Within HSE06+D3, PF3 (Ama2) is found to have a computed min. direct gap of 7.513 eV and an optical transition energy (median) of 14.18 eV.
Within WC, fluorite-type PtAl2 (Fm-3m) (-1% uniaxial strain along [111]) is found to have an electronic DOS in a window of about ±0.2 eV centered on the Fermi energy of 0.390 states/eV per atom and an average Fermi velocity of 10.02 10⁵ m/s.
Within PET-OMat-S (machine-learned potential), FeCaC (P4/nmm) (remark: without LO-TO splitting) is found to have a top zone-centre optical mode of 580 cm-1.
Bi2Si3Se9 (P63/m) was studied in rev-vdW-DF2, where its average electron effective mass equals 0.68 m_e.
PtPdCo6Zr8 (P2/m) was studied in GGA-PBEsol (remark: doubtful), where its K_0 equals 148 GPa.
CuAu2Co2Sb (P-6m2) was studied in SevenNet-l3i5 (machine-learned potential) (remark: without LO-TO splitting), where its top zone-centre optical mode equals 201 cm-1.
Within r²SCAN+SOC, AgCo2Mg6 (P-3m1) is found to have a total magnetic moment per atom of 0.3 μB/atom.
Within r²SCAN, ScCu4Sn (F-43m) is found to have a lattice constant a of 7.051 Å, a D_calc of 7.916 g/cc and an average distance from each atom to its closest neighbor of 2.630 Å.
Within r²SCAN, AlWBa2O6 (Fm-3m) is found to have a K_0 of 183 GPa.
Within MACE-MPA-0 (machine-learned potential), Ru6TiSi5 (Cmmm) (-0.5% axial strain in the [010] direction) is found to have a mean atomic volume of 13 Å^3/atom.
Ge4Sn2SeTe5 (P3m1) was studied in r²SCANh, where its computed band-gap energy equals 0.6 eV.
Within mBEEF, InAlPSb (Pmmm) (remark: doubtful: it includes the strain energy of another functional's geometry) is found to have a formation energy from the elements of 0.4 eV atom⁻¹.
TaCu3S3Te (R3m) was studied in rev-vdW-DF2, where its average electron effective mass equals 1.18 m_e.
Within GGA-PBEsol, Bi2MnCa3O9 (P-3m1) is found to have a mean atomic volume of 14 Å^3/atom.
CoV3Hf2 (R-3m) (at 5 GPa) was studied in MACE-MPA-0 (machine-learned potential), where its mean atomic volume equals 15 Å^3/atom.
Within r²SCAN, FeMn3Pt4 (I4/mmm) (cell parameters taken from Ni4Mn3Fe) (remark: doubtful: it relaxed to a cell whose proportions differ from the given one's by over 8%) is found to have a K_0 of 412 GPa.
NbTiHf4N6 (P3m1) (+3.6% shear, axes [0001] and [1-100]) was studied in r²SCAN, where its electronic DOS in a window of about ±0.4 eV centered on the Fermi energy equals 0.325 states/eV per atom, its strain energy equals 9.768 meV per atom and its τ_shear equals 7.867 GPa.
CuCsAs (C2/m) (under biaxial strain of -0.5% in the (100) plane) was studied in r²SCAN, where its lattice constant a equals 14.12 Å, its b lattice parameter equals 4.147 Å, its length of lattice vector c equals 6.712 Å, its D_calc equals 4.813 g/cc and its strain perpendicular to the (100) plane equals 0.381 %.
Within GGA-PBEsol, Al2GaSb3 (P3m1) (ordered P3m1 structure with 17% unlike-atom pairs) is found to have a formation energy from the elements of -0.1 eV atom⁻¹.
C14H24Si2 (C2/m) was studied in HISS (remark: doubtful), where its average electron effective mass equals 2.20 m_e.
Within PET-OMat-S (machine-learned potential), GaAu2Mg (P63/mmc) (under biaxial strain of +1% in the (11-20) plane) is found to have a strain energy of 1.495 meV per atom and a mean in-plane normal stress in the tension-positive convention of 1.250 GPa.
MoSnNa2N4 (I-4) was studied in r²SCAN, where its elastic constant C33 equals 89.71 GPa, its elastic constant C44 equals 48.68 GPa, its VRH Poisson's ratio equals 0.296, its longitudinal wave velocity of the polycrystalline aggregate equals 5.300 km/s, its transverse acoustic velocity v_T in polycrystalline form equals 2.851 km/s and its Debye characteristic temperature from elastic data equals 380.4 K.
Within rVV10, C12H10Cl2HgN2O4 (P-1) is found to have a computed band-gap energy of 2.0 eV.
Within B3LYP, NaTe (Pbam) is found to have a computed band-gap energy of 1.2 eV.
Within SevenNet-l3i5 (machine-learned potential), Ag4SeF2 (I4/mmm) is found to have a mean atomic volume of 22 Å^3/atom.
When Zn2La (Imma) is measured, the volume is 23.00 Å³/atom (diffraction). Zn2La (Imma) was studied in AM05, where its mean atomic volume equals 21 Å^3/atom.
Al3Cr4Hf (P4/mmm) was studied in DFT-LDA, where its total magnetic moment per atom equals 1.2 μB/atom.
Within rev-vdW-DF2, PtN2O2 (R-3m) (-2.4% uniaxial strain along [1-100]) is found to have a mean atomic volume of 14 Å^3/atom.
Within DFT-LDA, Co9ZnGa2 (P4/mmm) is found to have an electronic DOS in a window of about ±0.4 eV centered on the Fermi energy of 1.505 states/eV per atom, a spin polarisation near the Fermi level of -66.30 % and a highest spin moment of any atom of 1.499 μB.
Experiment gives C23H11F5O2S2 (P-1) a = 8.326, b = 9.951, c = 12.787 Å (293 K, X-ray diffraction, on the paper's own axes). Within rVV10, C23H11F5O2S2 (P-1) (at 0.5 GPa) is found to have a lattice constant a of 8.040 Å, a b lattice parameter of 9.743 Å, a length of lattice vector c of 12.22 Å, a D_calc of 1.814 g/cc, an average distance from each atom to its closest neighbor of 1.263 Å and a minimum distance from C to its nearest neighbors of 1.082 Å.
Experiment gives unstrained Li3PO4 (Pmn21) a refractive index of 1.553 (at 589 nm, least principal value, optical mineralogy). Within G0W0+BSE, beta-Li3PO4 (Pmn21) (-3% uniaxial strain along [100]) is found to have a lowest direct exciton binding energy of 1.318 eV and a refractive index at 589 nm including excitonic effects of 1.608.
ZnPd4La (F-43m) was studied in r²SCAN, where its electronic DOS in a window of about ±0.2 eV centered on the Fermi energy equals 0.385 states/eV per atom and its relative energy vs. the Cmmm polymorph equals 128.1 meV per atom.